ordered ZnS0.25Se0.75 (Cm) / r²SCAN / V/N 22 Å3/atom
YTaO4 (Pmn2_1) / MACE-MPA-0 (machine-learned potential) / V/N 13 Å3/atom; vs measured: YTaO4 (P2/c): volume 12.22 Å³/atom (diffraction)
MnRh2Ga (Fm-3m) / r²SCAN / V/N 14 Å3/atom
Co5BSi2 (I4/mcm) / SevenNet-l3i5 (machine-learned potential) / V/N 10 Å3/atom
BaGeO3 (P2_12_12_1) / HSE / V/N 17 Å3/atom
PtTeSe3S (P1) / r²SCAN+rVV10 / V/N 24 Å3/atom
MgAgSn (F-43m) / GGA-PBEsol / V/N 22 Å3/atom
TiAg3 (Fm-3m) / r²SCAN / V/N 17 Å3/atom
Sn5GeN8 (R-3m) / PET-MAD-S 1.6 (machine-learned potential) / V/N 13 Å3/atom
TiNi2Al5 (I4/mmm) / HSE / V/N 14 Å3/atom
Li4SnPbS4Se2 (Cm) / HSE / V/N 24 Å3/atom
W3Ir2Ni (Amm2) / GGA-PBEsol / V/N 14 Å3/atom
Hf2PdSi2 (C2/m) / GGA-PBEsol / V/N 16 Å3/atom
WMoCrC3 (P3m1) / r²SCAN+rVV10 / V/N 10 Å3/atom
Ba4SbBr5 (C2/m) / PET-OMAD-S (machine-learned potential) / V/N 39 Å3/atom
BaCu2Si (Pmmn) / r²SCAN / V/N 21 Å3/atom
La6IrTe2 (P-62m) / MACE-MPA-0 (machine-learned potential) / V/N 30 Å3/atom
Zr2Si2TeSe (P4mm) / r²SCAN / V/N 21 Å3/atom
W3TaNb2Pt6 (C2/m) / GGA-PBEsol / V/N 15 Å3/atom
Pd4Ag (Immm) / EAM (force field) / V/N 15 Å3/atom
ScMo2In4 (I4/mmm) / MACE-MPA-0 (machine-learned potential) / V/N 20 Å3/atom
La6ZnIn5 (Cmmm) / GGA-PBEsol / V/N 29 Å3/atom
Lu2HfIn5 (Cmmm) / r²SCAN / V/N 23 Å3/atom
BeZn2Se3 (P3m1) / PET-OMAD-S+D3(BJ) (machine-learned potential) / V/N 20 Å3/atom